When TaTlK2Se4 (I-42m, no. 121) (-1.2% (001) biaxial strain) is calculated with TASK, the calculated Eg^dir is 3.058 eV.
We ran DFT (LDA) on Au2HgSiS3Te (Cm) (+2.25% biaxial strain in the (001) plane) (remark: doubtful: the gap is so narrow that the bands may be crossed or inverted) and found that its calculated Eg^dir is 0.200 eV.
When TaTi2ScO8 (I-4m2, no. 119) is calculated with DFT-PBEsol, the calculated Eg^dir is 2.801 eV.
When Zn3Mg3S4Se2 (P3m1, no. 156) is calculated with HSEsol, the calculated Eg^dir is 2.743 eV.
When CuRbSe (I4/mmm, no. 139) is calculated with DFT-HSE06, the calculated Eg^dir is 2.327 eV and the harmonic average of the effective mass of holes over crystal directions is 1.063 m₀.
We ran DFT-r2SCAN on Al2B4N5Sb (R3, no. 146) and found that its calculated Eg^dir is 3.050 eV.
When IrLiTl2Cl6 (I4/m, no. 87) is calculated with DFT-HSE06, the calculated Eg^dir is 2.960 eV, the harmonic average of the effective mass of holes over crystal directions is 1.567 m₀, the Hill shear modulus is 6.76 GPa, the Young's modulus (Voigt–Reuss–Hill average) is 18.59 GPa, the elastic modulus C11 is 45.36 GPa and the elastic modulus C12 is 14.29 GPa.
When CuCNSe (R3m, no. 160) is calculated with GW (G0W0 from HSE06), the calculated Eg^dir is 3.550 eV.
When PbGe2Te3 (Cm, no. 8) (under biaxial strain of +2% in the (001) plane, other dimensions fixed) is calculated with vdW-DF3-opt1, the calculated Eg^dir is 0.852 eV.
We ran DFT-r2SCAN on KTaO3 (Pm-3m) (+1.5% uniaxial strain along [110], other dimensions held) and found that its calculated Eg^dir is 3.148 eV. When unstrained KTaO3 (Pm-3m) is measured, the smallest direct gap is 4.35 eV (single crystal, spectroscopic ellipsometry).
When SrCa2As2 (P-3m1) is calculated with r2SCAN+SOC, the calculated Eg^dir is 2.290 eV.
We ran r2SCANh on Sc2O3 (R-3) and found that its calculated Eg^dir is 5.615 eV. Experiment gives Sc2O3 (Ia-3) a band gap of 6.0 eV (approximate).
We ran DFT-HSE06 on Ga2PSb (R3m) (-2.4% biaxial strain in the (0001) plane) and found that its calculated Eg^dir is 0.353 eV, its ΔE vs. the undeformed cell is 13.94 meV atom⁻¹ and its average in-plane stress (σxx + σyy)/2 (tensile > 0) is -3.964 GPa.
When Al2Ga2N3P (Cmm2, no. 35) (under biaxial strain of +1.5% in the (001) plane, other dimensions fixed) is calculated with DFT-HSE06, the calculated Eg^dir is 0.925 eV.
When ZnHg2PbTe4 (Pmm2, no. 25) is calculated with PBEsol+D3, the calculated Eg^dir is 0.955 eV.
When GeTiO3 (R-3) is calculated with DFT-HSE06 (remark: doubtful: it relaxed to a cell whose proportions differ from the given one's by over 8%), the calculated Eg^dir is 2.840 eV.